1. AlBN2 (No. 51), 4.5 GPa: rev-vdW-DF2 volume 10.5 Å³ per atom
2. yttrium manganite (No. 167): DFT-PBE density 5.601 g/cm³, mean distance to the nearest neighbour 2.040 Å, lattice constant a 5.504 Å, lattice constant c 13.01 Å, mean distance from the Y site to its 3 nearest neighbours 2.227 Å [observed: YMnO3 (hexagonal, P63cm): density = 5.14 g/cm³ (single crystal)]
3. B2 MgAg (No. 221), 4 GPa: DFT-PBEsol density of states within about 0.2 eV of the Fermi level 0.277 states/eV per atom, mean Fermi velocity 12.97 10⁵ m/s, melting point 1342 K [observed: MgAg (body-centred cubic, Pm-3m) at ambient pressure: melting point = 840 °C]
4. Ti3CoSi4 (No. 47), 16 GPa: DFT-r2SCAN (remark: doubtful) volume 12.3 Å³ per atom
5. HfNb7C2N6 (No. 25): DFT-PBE volume 11.0 Å³ per atom
6. HfTaSi3Ge (Cm): DFT (LDA) (remark: doubtful: it includes the strain energy of another functional's geometry) formation energy -0.44 eV per atom
7. AlScO3 (No. 221): DFT-r2SCAN volume 9.4 Å³ per atom [observed: AlScO3 (Pnma): volume = 9.30 Å³/atom (283 K, diffraction)]
8. NaZn2In2 (No. 139): PET-OMat-S (machine-learned potential) (remark: without LO-TO splitting) highest zone-center phonon frequency 158 cm⁻¹
9. cubic perovskite barium zirconate, ε_[001] = +2.25%, uniaxial: DFT-r2SCAN (remark: doubtful) hole mass (harmonic mean over directions) 1.309 m_e
10. Mg4SeTe3 (P3m1), -0.5% biaxial strain in the (0001) plane: HSE06@PBE computed band gap 2.87 eV
11. PtNi3Si4 (No. 36), +1.6% strain along [010], no Poisson relaxation: DFT-PBE density of states within about 0.4 eV of the Fermi level 0.316 states/eV per atom, energy relative to the unstrained cell 2.504 meV/atom, uniaxial stress, positive in tension 3.873 GPa
12. Pb2P2S7 (No. 5), ε_[001] = +1%, uniaxial: DFT-PBEsol volume 23.9 Å³ per atom
13. SnGe2O6 (No. 21), 5 GPa: HSE06@PBE computed band gap 4.43 eV
14. Y3ScCu4 (No. 229), +0.5% (111) biaxial strain: DFT-PBE density of states within about 0.2 eV of the Fermi level 0.663 states/eV per atom, energy relative to the unstrained cell 0.443 meV/atom, mean in-plane stress, positive in tension 0.681 GPa
15. CsYSn2O6 (I-42m): DFT-PBEsol mean electron effective mass 0.28 electron masses
16. ordered In0.75Ga0.25Te0.25Se0.75 (No. 156), ε_[11-20] = -1%, uniaxial: PBE+D3(BJ) mean transverse strain 0.269 %
17. HfOsSi (No. 189): DFT-PBEsol (remark: doubtful: the average over energy may be far from the value at the Fermi level itself, and can even change the other way) density of states within about 0.2 eV of the Fermi level 0.430 states/eV per atom
18. TiTaPtZn (No. 99): PET-MAD-S 1.6 (machine-learned potential) (remark: without LO-TO splitting) highest zone-center phonon frequency 256 cm⁻¹
19. HfNiPb (F-43m): DFT-PBEsol (remark: doubtful) elastic constant C11 240.8 GPa, Poisson's ratio (Hill average) 0.264, longitudinal speed of sound in a polycrystal 4.217 km/s
20. clinoenstatite (magnesium metasilicate): HSEsol computed band gap 6.61 eV [observed: MgSiO3 (enstatite, Pbca): band gap = 8.8 eV (300 K, normal-incidence specular reflectance)]
21. CaCuMnF6 (P-31c): PBE+U lattice constant a 5.433 Å, lattice constant c 9.800 Å
22. TaHfC2 (No. 187): PET-MAD-S 1.6 (machine-learned potential) lowest optical phonon at the zone centre (negative if imaginary) -178.3 cm⁻¹
23. pre-perovskite lead titanate (No. 87): PET-OMAD-S (machine-learned potential) volume 14.6 Å³ per atom [observed: volume = 14.65 Å³/atom (293 K, diffraction)]
24. ordered MgSn0.5Si0.5O3 (No. 146): DFT-PBE volume 10.5 Å³ per atom
25. Sr4GeBr4 (No. 215), with the lattice vectors of Ca4GeBr4: DFT-HSE06 computed smallest direct gap 0.801 eV
26. ordered HgS0.5Se0.5 (No. 166): MACE-MPA-0 (machine-learned potential) lowest optical phonon at the zone centre (negative if imaginary) -111.9 cm⁻¹
27. MoSSe (No. 186): rev-vdW-DF2 volume 19.5 Å³ per atom
28. MgSe2O5 (C2/c), +1.2% uniaxial strain along [001]: DFT-PBEsol lattice constant a 7.936 Å, lattice constant b 10.64 Å, lattice constant c 5.641 Å, density 4.084 g/cm³, mean distance to the nearest neighbour 1.757 Å, shortest distance from Mg to its first shell of neighbours 2.077 Å
29. GeSi2N4 (P21/m), +0.5% uniaxial strain along [001]: SevenNet-0 (machine-learned potential) volume 11.3 Å³ per atom
30. ordered PbS0.2Se0.2Te0.6 (No. 107): BLYP volume 37.0 Å³ per atom
31. BiSbSe3, freestanding sheet, uniaxial strain εxx = -2%, x ∥ shortest lattice vector: HSE06@PBE (remark: doubtful) electron affinity 4.77 eV
32. BaTeF6 (No. 43), ε_[010] = -1%, uniaxial: DFT-PBEsol (remark: doubtful) hole mass (harmonic mean over directions) 4.840 m_e